Calculated properties

formula & symmetry & system & functional & remark & result & measured \\
\hline
CrGaS2Br2 & Pmm2, orthorhombic & - & DFT-r2SCAN & - & net magnetic moment μ 0.50 Bohr magnetons per atom & - \\
Mo2CoNi2 & I4mm, tetragonal & in the Fe2CoNi2 lattice & AM05 & - & computed VBM–CBM gap 0.00 eV & - \\
ordered AlP0.5As0.5 & R-3m, rhombohedral & - & DFT-PBEsol & without LO-TO splitting & ω_max(Γ) 325 cm-1 & - \\
PdNi7Si8 & Pm & +0.5% biaxial strain in the (010) plane & DFT-PBE & - & d_max from Si to its first coordination shell 2.784 angstrom; strain perpendicular to the (010) plane -0.864 % & - \\
BiScAl2O6 & R3, rhombohedral & - & DFT-PBE & - & V/N 10.7 Å^3/atom & - \\
PdCuAl2 & P-3m1, trigonal & - & DFT-PBEsol & - & density 5.909 g/cm3; average distance from each atom to its closest neighbor 2.512 angstrom; a 3.738 angstrom; c lattice constant 5.202 angstrom; ⟨d⟩ from the Pd site to its 8 NNs 2.552 angstrom & - \\
MgCdS2 & P3m1 & - & DFT (LDA) & - & V/N 23.5 Å^3/atom & - \\
KLaCr2O6 & P4/mmm & at 2 GPa & DFT-HSE06 & - & maximum site-projected spin moment 1.758 μ_B & - \\
HgSnMgO3 & Pmm2, orthorhombic & at a pressure of 12 GPa & AM05 & doubtful & DOS within ~0.4 eV of EF 0.096 states/eV per atom & - \\
beta-trisilicon tetranitride & P63/m, hexagonal & +2.4% (0001) biaxial strain & DFT-PBEsol & - & V/N 10.9 Å^3/atom & unstrained Si3N4 (P63/m): volume 10.39 Å³/atom (150 K, diffraction) \\
PbCd4Se5 & Imm2, orthorhombic & - & DFT (LDA) & - & a 4.292 angstrom; unit cell dimension b 22.26 angstrom; c lattice constant 6.096 angstrom; density 5.998 g/cm3; average distance from each atom to its closest neighbor 2.636 angstrom & - \\
LaAgO3 & R-3c, rhombohedral & initial structure: R-3c & DFT-PBEsol & - & V/N 13.3 Å^3/atom & - \\
Ta2NbN3 & Imm2, orthorhombic & +2.4% (001) biaxial strain & DFT-PBE & - & DOS within ~0.4 eV of EF 0.136 states/eV per atom & - \\
Ba2AgAuBi2 & P-6m2, hexagonal & -1% uniaxial deformation along [0001] & PET-OMat-S (machine-learned potential) & without LO-TO splitting & ω_max(Γ) 116 cm-1 & - \\
ordered KSn0.5Ge0.5O2 & C2, monoclinic & - & DFT-PBEsol & - & electron effective mass 1.20 mₑ & - \\
Zr3N & R-3c & -1.5% biaxial strain in the (0001) plane & LDA (VWN) & - & Fermi-level density of states 0.857 states/eV per atom & - \\